Computed values

Crystal & Space group & Functional & Result & experiment \\
\hline
C16H13NO & P-1 & r2SCAN+rVV10 & quadrupole coupling size (N) 3.09 MHz; highest NQR line (N) 2.56 MHz & - \\
V13BaO18 & P-1 & r2SCAN+U & volume 10.8 Å³/atom & V13BaO18 (R-3): volume = 10.09 Å³/atom (diffraction) \\
AgCd2B2O6 & P-1 & r2SCAN & energy of formation -1.66 eV/atom & - \\
HgAu2Cs2 & C2/c & HSE06 & calculated least direct gap 0.32 eV; calculated band gap with spin-orbit coupling 0.13 eV; calculated least direct gap with spin-orbit coupling 0.32 eV & - \\